PBE0@PBE run on MgZnO2 (No. 123) finished: theoretical direct band gap = 5.256 eV; vs measured: MgZnO2 (alloy, P63mc): band gap = 4.5 eV (film)
DFT-LDA run on Ga2Al3P3As2 (No. 8), biaxial ε_∥ = -4.5%, (100) plane finished: theoretical direct band gap = 1.367 eV
HSE06@PBE run on As, sheet finished: theoretical direct band gap = 2.790 eV
r²SCAN run on Al5PAs3Sb (No. 160) finished: theoretical direct band gap = 1.199 eV
HSE run on ZrHfO4 (No. 30), with the lattice vectors of ZrTiO4 finished: theoretical direct band gap = 6.274 eV
r2SCAN0 run on Y3InN4 (R-3m), -0.8% uniaxial strain along [0001] finished: theoretical direct band gap = 3.518 eV
revPBE run on InGaN2 (R3m) (remark: doubtful: the gap is so narrow that the bands may be crossed or inverted) finished: theoretical direct band gap = 0.140 eV; vs measured: In0.5Ga0.5N (alloy, wurtzite, P63mc): band gap = 1.75 eV (film, 295 K, optical absorption)
HSE06@PBE run on InGaAl2N4 (No. 156), biaxial ε_∥ = -1%, (11-20) plane finished: theoretical direct band gap = 2.091 eV
HSE06@PBE run on Zn2SSe (No. 156), biaxial ε_∥ = -1.5%, (0001) plane finished: theoretical direct band gap = 2.763 eV
HSE06@PBE run on ZrSiO4 (zirconium silicate) (No. 166), under 6 GPa pressure finished: theoretical direct band gap = 5.230 eV
GW (G0W0@PBE) run on hexagonal LiZnSb (P63mc) finished: theoretical direct band gap = 0.769 eV
GGA-PBE run on Y3GaO6 (R3) finished: theoretical direct band gap = 4.183 eV; vs measured: Y3GaO6 (Cmc21): band gap = 5.49 eV (powder, UV-visible absorption)